Computed values

ZrNbF6 in Fm-3m by DFT (PBEsol) => volume 17.7 Å3/atom
tetragonal Ti4CN in #119, -1% biaxial strain in the (001) plane by DFT (PBEsol) => volume 12.5 Å3/atom
tetragonal NbTiSr2O6 in #123 by DFT (PBEsol) => volume 12.4 Å3/atom
monoclinic ordered Sn0.5Ge0.5Te in #6, +3% biaxial strain in the (001) plane by PET-OMat-S (machine-learned potential) => volume 33.1 Å3/atom
VWN2 in P-3m1 by DFT-LDA => volume 9.1 Å3/atom
zinc-blende Si0.5Ge0.5 in #216 by PW91 => volume 22.1 Å3/atom
trigonal Mo2S2SeTe in #156 by PBE+D3(BJ) => volume 19.4 Å3/atom
Sr2TiPbO6 in P4/mmm by MACE-MPA-0 (machine-learned potential) => volume 14.0 Å3/atom
Cu2GaAlO4 in P-3m1, -1% biaxial strain in the (0001) plane by SevenNet-l3i5 (machine-learned potential) => volume 10.6 Å3/atom
GdPdCd4 in Cmcm by PBE+U => volume 23.2 Å3/atom
hexagonal HgLiSi12 in #191 by DFT (PBEsol) (remark: doubtful: it relaxed to a cell whose proportions differ from the given one's by over 8%) => volume 24.8 Å3/atom
monoclinic SnGe2Se3 in #12, +2.25% biaxial strain in the (010) plane by DFT (PBE) => volume 25.3 Å3/atom
B1 gallium nitride by DFT (PBEsol) => volume 9.4 Å3/atom; vs expt.: GaN (P63mc): volume 11.52 Å³/atom (diffraction)
monoclinic WTaTiN3 in #6 by r2SCAN meta-GGA => volume 10.2 Å3/atom
MgZn3S4 in Pm by DFT (PBEsol) => volume 20.1 Å3/atom
orthorhombic barium stannate in #74 by MACE-MPA-0 (machine-learned potential) => volume 14.6 Å3/atom; vs expt.: BaSnO3 (Pm-3m): volume 13.87 Å³/atom (diffraction)
monoclinic ordered Cd0.75Zn0.25Te in #8, -1.5% biaxial strain in the (001) plane by DFT-LDA => volume 31.6 Å3/atom
trigonal ordered ZnS0.5Se0.5 in #156, +1.6% biaxial strain in the (0001) plane by r2SCAN meta-GGA => volume 21.6 Å3/atom
monoclinic ordered NiGe0.5Si0.5 in #4, +2.4% biaxial strain in the (001) plane by MACE-MPA-0 (machine-learned potential) => volume 12.3 Å3/atom
tetragonal Sr2BaGe3O9 in #123, +1.5% biaxial strain in the (110) plane by DFT (PBEsol) => volume 11.6 Å3/atom
orthorhombic ordered Mg0.75Zn0.25O in #25, -1.5% biaxial strain in the (010) plane by rigid-ion Morse (force field) => volume 10.9 Å3/atom
cubic Zn2K in #227 by TPSS => volume 23.2 Å3/atom
gamma-titanium aluminide by EAM (force field) => volume 16.7 Å3/atom
tetragonal BAlN2 in #115 by DFT (PBEsol) => volume 8.1 Å3/atom
antiperovskite SnCa3O by DFT (PBEsol) => volume 21.8 Å3/atom; vs expt.: volume 22.59 Å³/atom (diffraction)
tetragonal VBiSr2O6 in #87 by DFT (PBE) => volume 14.1 Å3/atom
rhombohedral CoMnS2 in #166, +1% uniaxial strain along [0001] by CHGNet 0.3.0 (machine-learned potential) => volume 14.1 Å3/atom
hexagonal ScBe5 in #191, -0.5% biaxial strain in the (0001) plane by r2SCAN meta-GGA => volume 10.3 Å3/atom
hexagonal Fe3Li2TeO8 in #186, +4.5% biaxial strain in the (0001) plane by MACE-MPA-0 (machine-learned potential) => volume 11.8 Å3/atom
monoclinic ordered SnS0.6Se1.4 in #8, +0.8% biaxial strain in the (010) plane by PET-OMat-S+D3(BJ) (machine-learned potential) => volume 25.2 Å3/atom
orthorhombic NbV2C2Sn in #44, at 3 GPa by PET-OMat-S (machine-learned potential) => volume 15.3 Å3/atom
tetragonal Mo2HfSi2 in #139 by PET-OMat-S (machine-learned potential) => volume 16.4 Å3/atom